First-principles data

Within r2SCAN, Ba3GeS4 [P4/mmm] is found to have an energy at which optical absorption first reaches 10 per micrometre of 1.840 eV, a R(589 nm) of 31.09 %, an index of refraction n for 589 nm light of 3.377, an imaginary refractive index (589 nm) of 0.665, an index of refraction n for 193 nm light of 2.065 and an imaginary refractive index (193 nm) of 1.152.
Within N12, C2N2Te4 [P21/c] is found to have a hole effective mass m_h* harmonically averaged over directions of 0.772 m0.
WCo8 [I4/mmm] was studied in PBEsol, where its minimum optical phonon frequency ω_min at the Γ point (imaginary modes negative) equals 138.9 1/cm.
Pd7Cd [Fm-3m] (+2.4% equibiaxial strain in (110)) was studied in LDA, where its density of states N(E) averaged over approximately E_F ± 0.2 eV equals 1.492 states/eV per atom.
ZrV2C2 [Immm] was studied in LAK (remark: doubtful: it includes the strain energy of another functional's geometry), where its formation energy from the elements equals -0.71 eV per atom.
In8Al2P8BiSb [Pm] (-2% biaxial strain in the (010) plane) was studied in r2SCAN, where its mean atomic volume equals 25.9 Å³/atom.
NbAlF3 [Pm-3m] was studied in vdW-DF-cx (remark: doubtful: it includes the strain energy of another functional's geometry), where its formation energy from the elements equals -1.61 eV per atom.
Within LAK, LaY2RhPd2Sn3 [Amm2] is found to have a R(589 nm) of 46.28 %, an index of refraction n for 589 nm light of 3.532, an imaginary refractive index (589 nm) of 2.400, an index of refraction n for 193 nm light of 1.209 and an imaginary refractive index (193 nm) of 1.993.
Cs5AuO2S [P4/mmm] was studied in MACE-MPA-0 (machine-learned potential), where its formation energy from the elements equals -1.03 eV per atom.
Within PBEsol, Ba2LiO2F [R-3m] is found to have a compression modulus of 51 GPa.
Within MACE-MPA-0 (machine-learned potential), SrNiPdGaSi [Pma2] is found to have a formation energy from the elements of -0.61 eV per atom.
WIrCu4 [F-43m] was studied in HSE06, where its mean atomic volume equals 12.3 Å³/atom.
Within PET-MAD-S 1.6 (machine-learned potential), Li2TlGaSe4 [I-42m] ([001]–[110] shear strain: +3%) is found to have an E_strained − E_unstrained of 1.332 meV per atom and a shearing stress of 0.582 GPa.
Within r2SCAN, Ca2AlCrF10 [P-1] (at 3 GPa) is found to have a computed VBM–CBM gap of 3.21 eV.
C14H18Br2N2Pd [P-1] (at 6 GPa) was studied in optB88-vdW (remark: doubtful), where its CBM effective mass equals 2.78 m0.
Within HSE06+D3, AlGaS2Se [Cmc21] (+1.6% biaxial (010) strain at constant perpendicular cell length) is found to have a computed VBM–CBM gap of 3.21 eV.
Within PBEsol, In6WO12 [R-3] is found to have a hole effective mass m_h* harmonically averaged over directions of 6.914 m0.
Cd3Zn5Te8 [R3m] was studied in PBEsol+D3(BJ), where its mean atomic volume equals 29.8 Å³/atom.
C3H3BrN2S3 [P21/m] was studied in r2SCAN+D3(BJ) (remark: doubtful), where its CBM effective mass equals 3.57 m0.
InCuSe [R-3m] was studied in HSE06, where its computed VBM–CBM gap equals 0.00 eV.
Within MACE-MPA-0 (machine-learned potential), PbCdSn2TeSe3 [Pmmm] is found to have a mean atomic volume of 28.5 Å³/atom.
Cs2GeF2Br2Cl2 [Fmmm] was studied in HSE06 (remark: doubtful: two programs disagree under PBEsol), where its lattice parameter along the a axis equals 10.15 Å.
Within LDA, C10H16N2O8Pd [P1] (at 1 GPa) is found to have a computed smallest direct gap of 2.466 eV.
Within HSE06, Cs5AuO2Se [P4/mmm] (fixed Cs5AuO2Te cell) is found to have a R(589 nm) of 9.794 %, an index of refraction n for 589 nm light of 1.911, an imaginary refractive index (589 nm) of 0.000, an index of refraction n for 193 nm light of 1.613 and an imaginary refractive index (193 nm) of 0.494.
Within r2SCAN+SOC, D1a WNi4 is found to have a density of states N(E) averaged over approximately E_F ± 0.2 eV of 0.861 states/eV per atom.
Ni2Au3CuSn6 [P-31c] (at 4 GPa) was studied in PBEsol, where its computed VBM–CBM gap equals 0.00 eV.
Rb2PuCl6 [P-3m1] was studied in PBEsol (remark: without LO-TO splitting), where its ω_max(Γ) equals 295 1/cm.
ZnIn4P4Se [R3m] (+2.4% biaxial strain in the (0001) plane, other dimensions held) was studied in HSE06, where its E_strained − E_unstrained equals 14.11 meV per atom and its mean in-plane normal stress in the tension-positive convention equals 3.570 GPa.
GaAl4P2As3 [I-4m2] was studied in SG4, where its formation energy from the elements equals -0.38 eV per atom.
Within PET-OMat-S (machine-learned potential), CoAu4Cu5 [P3m1] is found to have a minimum optical phonon frequency ω_min at the Γ point (imaginary modes negative) of 11.94 1/cm.
Within PBEsol, diiron carbide [I4/mcm] is found to have a theoretical density of 8.018 g/cc, a mean NN distance of 2.085 Å, a lattice parameter along the a axis of 4.775 Å, a cell length c of 4.494 Å and a mean distance between the iron site and the 4 closest atoms of 2.085 Å. As measured, Fe2C (phase not stated) has a density of 7.16 g/cm³ (X-ray density).
zirconium digermanide [P6222] was studied in HSE06, where its mean atomic volume equals 17.9 Å³/atom. In the lab, ZrGe2 (Cmcm) shows a volume of 17.78 Å³/atom (diffraction).